Calculated properties

| Compound | Symmetry | Case | measured | Functional | Remark | Result |
|---|---|---|---|---|---|---|
| Rb2PdF6 | Fm-3m | - | volume 17.48 Å³/atom (diffraction) | DFT (PBEsol) | - | V/N 17.4 Å³/atom |
| rutile SnO2 | - | - | volume 11.92 Å³/atom (diffraction) | DFT (PBE) | - | V/N 12.6 Å³/atom |
| wurtzite ZnO | P63mc | +0.8% biaxial strain in the (0001) plane | unstrained ZnO (P63mc): thermal conductivity 54 W/(m K) (single crystal, along c, 300 K); unstrained ZnO (hexagonal, P63mc): thermal conductivity 54 W/(m K) (300 K, mean over crystal axes); unstrained ZnO (wurtzite, P63mc): thermal conductivity 60 W/(m K) (in the basal plane) | DFT (PBEsol) | - | lowest zone-centre optic mode frequency (negative when imaginary) 95.15 1/cm; lattice thermal conductivity at 300 K, averaged over x, y and z 47.49 W m⁻¹ K⁻¹; lattice thermal conductivity κ_⊥ (normal to c) at 300 K 46.00 W m⁻¹ K⁻¹; lattice contribution to the c-axis thermal conductivity at 300 K 50.47 W m⁻¹ K⁻¹; direction-averaged lattice contribution to the thermal conductivity at 300 K with every element isotopically pure 52.38 W m⁻¹ K⁻¹ |
| AuBiIn | F-43m | - | - | DFT (PBEsol) | - | V/N 26.0 Å³/atom |
| CrW3 | Fm-3m | - | - | PET-OMAD-S (machine-learned potential) | - | V/N 14.7 Å³/atom |
| antifluorite Li2S | - | shear strain of +3% between the [110] and [001] directions | - | PET-OMAD-S (machine-learned potential) | - | strain energy 1.309 meV atom⁻¹; shear stress τ 0.947 GPa |
| TiN | - | ε_[110] = -3.6%, uniaxial | - | GFN1-xTB (tight binding) | without LO-TO splitting | highest optical phonon frequency at Γ 318 1/cm |
| wurtzite BP | - | (11-20) in-plane biaxial strain of +2.4%, no out-of-plane cell relaxation | BP (F-43m): smallest direct gap 4.25 eV (film, photo- and electroreflectance) | PBE0@PBE | - | computed E_g^dir 4.001 eV |
| MgAgSb | F-43m | - | MgAgSb (I-4c2): volume 22.27 Å³/atom (diffraction) | DFT (PBEsol) | - | V/N 22.6 Å³/atom |
| epsilon-TiH2 | - | 5 GPa | TiH2 (Fm-3m) at ambient pressure: resistivity 71 μΩ cm (polycrystal, 298 K, AC impedance at 10 Hz) | r2SCAN meta-GGA | - | ρ(300 K) 19.3 μΩ cm |
| ordered Sc0.5Al0.5N | R-3m | - | - | DFT-LDA | - | conduction-band effective mass 0.35 m0 |
| CaMg2Sb2 | P-3m1 | (0001) plane strained biaxially by -1% | - | DFT-LDA | - | conduction-band effective mass 0.27 m0 |
| B2NP | P-4m2 | +1.5% uniaxial strain along [001] | - | optB88-vdW | - | strain energy 2.787 meV atom⁻¹; uniaxial stress (tension positive) 6.651 GPa |
| NbRuN | P4/nmm | - | - | vdW-DF | - | electronic density of states near the Fermi level (within about 0.2 eV) 0.693 states/eV per atom |
| ordered Ge0.5Si0.5C | R3m | - | - | SCAN | - | V/N 11.6 Å³/atom |
| GaAl2P3 | I-4m2 | +0.8% uniaxial strain along [001] | - | DFT-LDA | - | V/N 20.1 Å³/atom |